Calculated properties

[DFT (LDA)] SiZrO4 (Cmmm): volume = 10.1 Å³ per atom [experiment: SiZrO4 (I41/amd): volume 10.93 Å³/atom (diffraction)]
[DFT-PBEsol] PbGe4Se2Te3 (Cm): density = 6.740 g/cm³, mean distance to the nearest neighbour = 2.769 Å, lattice constant a = 7.300 Å, lattice constant b = 4.126 Å, lattice constant c = 17.13 Å, β of the conventional cell = 97.54 °
[PBE+U] Sn2MnK3O7 (C2/c): net magnetic moment = 0.00 μB per atom
[PET-MAD-S 1.6 (machine-learned potential)] In2SeS (Pmn21) (remark: doubtful: it relaxed to a cell whose proportions differ from the given one's by over 8%; without LO-TO splitting): highest zone-center phonon frequency = 312 cm⁻¹
[EAM (force field)] WMo (Cmmm), -0.8% uniaxial strain along [001]: lowest optical phonon at the zone centre (negative if imaginary) = 154.7 cm⁻¹
[DFT-r2SCAN] SiGe2N4 (P21/m): lattice constant a = 7.877 Å, lattice constant b = 3.020 Å, lattice constant c = 7.900 Å, density = 4.660 g/cm³, mean distance to the nearest neighbour = 1.774 Å, β of the conventional cell = 119.6 °
[DFT-r2SCAN] ThNi2Si2 (I4/mmm): lowest optical phonon at the zone centre (negative if imaginary) = 106.2 cm⁻¹
[MACE-MPA-0 (machine-learned potential)] Mo2ZrHfC4 (C2/m), (001) in-plane biaxial strain of -2.4%: volume = 11.1 Å³ per atom
[DFT-PBEsol] VMnAsP (P3m1): density of states within about 0.2 eV of the Fermi level = 0.708 states/eV per atom, mean Fermi velocity = 2.265 10⁵ m/s, spin polarisation near the Fermi level = -1.97 %, largest spin moment on one atom = 1.846 μB
[PET-OMat-S (machine-learned potential)] LuYO3 (P3m1): volume = 13.2 Å³ per atom
[HSE06@PBE] t-HfO2, under 12 GPa pressure: computed band gap = 6.36 eV [experiment: HfO2 (phase not stated) at ambient pressure: band gap 5.68 eV (approximate value)]
[DFT-r2SCAN] Fe2BiScO6 (R3) (remark: doubtful: it includes the strain energy of another functional's geometry): formation energy = -2.11 eV per atom
[DFT (LDA)] GeTe (F-43m): volume = 35.7 Å³ per atom [experiment: GeTe (Fm-3m): volume 27.27 Å³/atom (diffraction)]
[HSE06@PBE] Cs2Pb2Cl3Br3 (P4mm), at 0.5 GPa: computed band gap = 2.63 eV [experiment: CsPbBr1.5Cl1.5 (alloy, Pnma) at ambient pressure: band gap 2.72 eV]
[LAK] CdBe3Te4 (Cm): mean electron effective mass = 0.47 electron masses
[revTPSS] Zr2N2O (I4/mmm) (remark: doubtful): mean electron effective mass = 0.33 electron masses
[AM05] NiMn2Zn (P4/mmm): volume = 12.3 Å³ per atom
[DFT-PBE] Ga2InYO6 (Cm): volume = 12.8 Å³ per atom
[vdW-DF] Ti2TaNi2PdGe3 (Amm2), +0.75% biaxial strain in the (001) plane: volume = 15.6 Å³ per atom
[DFT-PBE] K2NaMnF6 (I4/mmm), -2.4% biaxial strain in the (001) plane: strain normal to the (001) plane = 1.558 %
[r2SCAN+D3(BJ)] LaB6 (Pm-3m), at 7.5 GPa: computed band gap = 0.00 eV
[DFT (LDA)] SnS2 (P63/mmc) (remark: doubtful: it includes the strain energy of another functional's geometry): energy relative to the P63mc structure = 272.1 meV/atom
[PET-OMat-S (machine-learned potential)] hexagonal AlYO3, (11-20) in-plane biaxial strain of +1.5%: energy relative to the unstrained cell = 4.363 meV/atom, mean in-plane stress, positive in tension = 3.919 GPa
[DFT-PBEsol] GeSi3C4 (P3m1), (0001) in-plane biaxial strain of -1%: lattice constant a = 3.083 Å, lattice constant c = 10.22 Å, density = 4.044 g/cm³, mean distance to the nearest neighbour = 1.886 Å, shortest distance from Ge to its first shell of neighbours = 1.918 Å, longest distance from Ge to its first shell of neighbours = 1.986 Å
[SevenNet-l3i5 (machine-learned potential)] Mg2ZrHfO6 (P4/mmm) (remark: without LO-TO splitting): highest zone-center phonon frequency = 878 cm⁻¹
[DFT-PBEsol] RuCo (Pm-3m), in the unit cell of CoFe: mean distance to the nearest neighbour = 2.423 Å, mean distance from the Ru site to its 8 nearest neighbours = 2.423 Å
[LDA (VWN)] MnAl3 (Pm-3m): net magnetic moment = 0.47 μB per atom
[PBEsol+D3] InLaN2 (P4/mmm), under 6 GPa pressure: density of states within about 0.2 eV of the Fermi level = 0.297 states/eV per atom, mean Fermi velocity = 3.220 10⁵ m/s
[DFT-PBE] HfMg2GeO6 (R3): density = 6.022 g/cm³, mean distance to the nearest neighbour = 1.980 Å, lattice constant a = 5.193 Å, lattice constant c = 14.02 Å, mean distance from the Hf site to its 6 nearest neighbours = 2.106 Å
[DFT-PBE] Nb4Co4Ge7 (I4/mmm): volume = 14.4 Å³ per atom
[DFT-PBEsol] YbAu2In (Fm-3m), +0.75% biaxial strain in the (111) plane: volume = 20.1 Å³ per atom [experiment: unstrained YbAu2In (Fm-3m): volume 20.18 Å³/atom (diffraction)]
[vdW-DF-cx] BiFeCaSrO6 (F-43m), in the unit cell of BaCaFeBiO6 (remark: doubtful): density of states within about 0.2 eV of the Fermi level = 0.170 states/eV per atom, spin polarisation near the Fermi level = -79.23 %